| Formula | Space group | Case | Method | Remark | Result | experimental value |
|---|---|---|---|---|---|---|
| Mg₄Be₃S₆Se | No. 160 | - | r²SCAN | - | ΔHf -1.34 eV per atom | - |
| Ti₂ZrSe₄Te₂ | No. 164 | - | rev-vdW-DF2 | - | near-Fermi-level density of states (DOS, window half-width ≈ 0.2 eV) 0.336 states/eV per atom | - |
| Ca₄Ni₄Al | No. 12 | +1.5% equibiaxial strain in (010) | LDA | doubtful | near-Fermi-level density of states (DOS, window half-width ≈ 0.2 eV) 0.548 states/eV per atom | - |
| Zr₅C₄O | No. 71 | - | GGA-PBEsol | without LO-TO splitting | highest-frequency Γ mode without LO–TO splitting 607 cm-1 | - |
| ZnTe (zinc telluride) | - | shear strain of +2.4% between the [110] and [001] directions | MS-B86bl | - | theoretical energy gap 1.27 eV | unstrained ZnTe (F-43m): band gap = 2.39 eV (2 K) |
| Zn₂NF (zinc nitride fluoride) | No. 141 | - | SevenNet-l3i5 (machine-learned potential) | - | ΔHf -0.76 eV per atom | - |
| Ge₂SnS₃ | No. 164 | - | PET-MAD-S 1.6 (machine-learned potential) | without LO-TO splitting | highest-frequency Γ mode without LO–TO splitting 233 cm-1 | - |
| Cs₂NiF₅ | No. 123 | - | HSE | - | shear modulus (VRH average) 13.12 GPa; aggregate Young's modulus Y (VRH) 33.13 GPa; largest local magnetic moment (spin contribution) 0.881 μB; Poisson's ratio from the Hill-averaged bulk and shear moduli 0.263; longitudinal wave speed cL in a polycrystal 3.170 km/s; transverse elastic wave velocity in the polycrystal 1.798 km/s | - |
| TiPt3Cu2 | Cmmm | - | LDA | - | V/N 13.4 A^3/atom | - |
| Zr2WTe6 | C2/m | - | HSE | doubtful: it includes the strain energy of another functional's geometry | ΔHf -0.60 eV per atom | - |
| Fe₆GaTl | No. 123 | +1.5% biaxial strain in (001), no Poisson relaxation | HSE | - | net spin moment 2.10 μ_B/atom | - |
| NpS | Fm-3m | - | HSE | - | V/N 21.4 A^3/atom | - |
| TaMoAuAl₅ | No. 25 | - | PET-MAD-S 1.6 (machine-learned potential) | without LO-TO splitting | highest-frequency Γ mode without LO–TO splitting 381 cm-1 | - |
| SbInPAs | No. 160 | - | rev-vdW-DF2 | - | near-Fermi-level density of states (DOS, window half-width ≈ 0.2 eV) 0.189 states/eV per atom; Fermi-surface average of vF 4.416 10⁵ m/s | - |
| NaTe₃ | No. 12 | - | vdW-DF-cx | doubtful: it includes the strain energy of another functional's geometry | ΔHf -0.29 eV per atom | NaTe3 (P-3c1): formation enthalpy = -210.6 kJ/mol |
| HgPb₂SnS₄ | No. 12 | - | r²SCAN | - | lowest optical phonon frequency at Γ (imaginary shown as negative) -63.44 cm-1 | - |
| BaCuMnSe₃ | No. 11 | - | SevenNet-0 (machine-learned potential) | - | bulk modulus 41 GPa | - |
| MoIr₃Pt₄ | No. 139 | - | r²SCAN | - | reflectivity R(λ = 589 nm) 73.33 %; refractive index at 589 nm 3.007; optical constant k at λ = 589 nm 5.390; refractive index at 193 nm 1.062; optical constant k at λ = 193 nm 1.907 | - |
| Ni₅AuIn₂ | No. 139 | - | r²SCAN-L | doubtful | near-EF spin polarization -40.51 % | - |
| Hf₂Sn₃S₄Se₆ | No. 156 | +0.75% equibiaxial strain in (0001) | HSE06+D3(BJ) | - | theoretical energy gap 1.22 eV | - |
| PbSi₆CGe₆ | No. 8 | +1% biaxial strain in (001), no Poisson relaxation | PET-OMAD-S (machine-learned potential) | - | strain energy 2.228 meV/atom; average in-plane stress (tensile positive) 1.719 GPa | - |
| C₁₈H₁₄N₂S₄ | No. 14 | +1% biaxial strain in (100), no Poisson relaxation | r²SCAN+D3(BJ) | doubtful | conduction-band effective mass 3.47 m0 | - |
| C2H4N2NiSe4 | P21/c | on the lattice of C2H4N2NiS4 | HSE | - | conduction-band effective mass 1.24 m0 | - |
| MoBiF₆ | No. 148 | - | MGGAC | - | conduction-band effective mass 0.84 m0 | - |